CuWMoAl (F-43m)
functional: SevenNet-l3i5 (machine-learned potential)
formation energy: 0.13 eV/atom

SnPb3Te4 (Pm-3m)
functional: GGA-PBE
formation energy: -0.38 eV/atom

CaZn2P2 (P-3m1)
functional: GGA-PBEsol
formation energy: -0.71 eV/atom

LuBSe3 (R-3c)
functional: DFT-LDA
formation energy: -0.80 eV/atom

HfSiC2 (P3m1)
functional: SevenNet-l3i5+D3(BJ) (machine-learned potential)
formation energy: -0.05 eV/atom

MgGeN2 (P3m1)
functional: SCAN
formation energy: -0.55 eV/atom

YPd2In (Fm-3m)
functional: GGA-PBEsol
formation energy: -0.83 eV/atom

L12 Pt3Zn (Pm-3m)
functional: PET-OMat-S (machine-learned potential)
formation energy: -0.33 eV/atom

Hf2TaC2N (P-3m1)
functional: GGA-PBEsol
formation energy: -1.25 eV/atom

ZnTe (F-43m)
functional: DFT-LDA
formation energy: -0.38 eV/atom
expt.: formation enthalpy -119.2 kJ/mol (experimental value from handbooks)

YPS4 (I-4)
functional: AM05
formation energy: -0.86 eV/atom

Al2GaP2As (I-4m2)
functional: PET-OMAD-S (machine-learned potential)
formation energy: -0.46 eV/atom

half-Heusler MgNiBi
functional: DFT-LDA
formation energy: -0.25 eV/atom

Li4H3Cl (Pm-3m)
functional: PBE+D3(BJ)
remark: doubtful: it includes the strain energy of another functional's geometry
formation energy: -0.73 eV/atom

PdCuSnSb (P3m1)
functional: r²SCAN
formation energy: -0.24 eV/atom

GaBPSb (P3m1)
functional: RPBE
formation energy: -0.02 eV/atom

CoNiSi4 (R-3m)
functional: LAK
remark: doubtful: it includes the strain energy of another functional's geometry
formation energy: -0.22 eV/atom

Ta3NbC4 (P4/mmm)
functional: GGA-PBE
formation energy: -0.65 eV/atom

TaIr2Al (P4/mmm)
functional: MACE-MPA-0 (machine-learned potential)
formation energy: -0.82 eV/atom

LiBaAs (P-6m2)
functional: DFT-LDA
formation energy: -0.98 eV/atom

RuMo3N4 (P-6m2)
functional: GGA-PBEsol
formation energy: -0.25 eV/atom

K2PdBr4 (P4/mmm)
functional: GGA-PBEsol
formation energy: -1.29 eV/atom
expt.: formation enthalpy -908.8 kJ/mol

Tl3TaSe4 (I-43m)
functional: r²SCAN
formation energy: -0.71 eV/atom

Li2CaGeO4 (I-42m)
functional: r²SCAN
remark: doubtful: it includes the strain energy of another functional's geometry
formation energy: -2.49 eV/atom